Simulation summary

When TaWCo6 [P-6m2] (-2% uniaxial strain along [0001]) is calculated with DFT (PBEsol), the mean transverse strain is 0.525 %. We ran r2SCAN+rVV10 on MgCd2HgTe4 [Cm] (-1.2% uniaxial strain along [001]) and found that its calculated smallest direct gap is 1.135 eV. When triclinic NiV₂O₆ (uniaxial [001] strain of -2%) is calculated with DFT (PBEsol), the magnetic moment is 0.22 μB per atom. When wurtzite InSb is calculated with BLYP, the volume is 39.5 Å³ per atom. Experimentally, InSb (F-43m) has a volume of 34.12 Å³/atom (diffraction). When Cd4Zn2S5Te [P3m1] is calculated with Stillinger-Weber (force field), the elastic constant C44 is 32.81 GPa, the Poisson's ratio (Hill average) is 0.276, the longitudinal speed of sound in a polycrystal is 5.037 km/s, the transverse speed of sound in a polycrystal is 2.801 km/s and the elastic Debye temperature is 319.7 K. We ran PBE+D3 on zinc blende GaSb [#216] (uniaxial [001] strain of -0.8%) and found that its energy relative to the unstrained cell is 0.270 meV/atom and its uniaxial stress, positive in tension is -0.394 GPa. We ran PET-OMAD-S (machine-learned potential) on HfNbCN [#123] and found that its shear modulus (Hill average) is 154.0 GPa, its Young's modulus (Hill average) is 386.9 GPa, its elastic constant C11 is 445.8 GPa, its elastic constant C12 is 223.1 GPa, its elastic constant C13 is 103.6 GPa and its elastic constant C33 is 628.2 GPa. When AgBeAs [#194] is calculated with PET-MAD-S 1.6 (machine-learned potential), the volume is 17.2 Å³ per atom. We ran SevenNet-0+D3(BJ) (machine-learned potential) on LaYAl2O6 [I-42m] and found that its lowest optical phonon at the zone centre (negative if imaginary) is -107.9 cm⁻¹. When SnGe₄Si [#5] is calculated with PET-OMAD-S (machine-learned potential), the lowest optical phonon at the zone centre (negative if imaginary) is 28.23 cm⁻¹. When Cr₂Cu₂C [#123] is calculated with PET-OMat-S (machine-learned potential) (remark: not the ground state), the elastic constant C44 is 83.62 GPa, the Poisson's ratio (Hill average) is 0.251, the longitudinal speed of sound in a polycrystal is 6.050 km/s, the transverse speed of sound in a polycrystal is 3.487 km/s and the elastic Debye temperature is 507.6 K. We ran DFT (PBE) on PdNi₇ [#47] and found that its density of states within about 0.2 eV of the Fermi level is 1.683 states/eV per atom, its spin polarisation near the Fermi level is -79.99 % and its largest spin moment on one atom is 0.680 μB. We ran DFT (PBEsol) on Cs₂NaAgF₆ [#225] and found that its volume is 17.2 Å³ per atom. When Sr₂HoVO₆ [#225] is calculated with PBE+U, the formation energy is -3.18 eV per atom. When Cu₅CdO₆ [#8] is calculated with PBE+D3(BJ) (remark: doubtful: it includes the strain energy of another functional's geometry), the formation energy is -0.48 eV per atom. When TaRuS₄ [#14] (external pressure of 5 GPa) is calculated with DFT-LDA, the density of states within about 0.4 eV of the Fermi level is 0.495 states/eV per atom.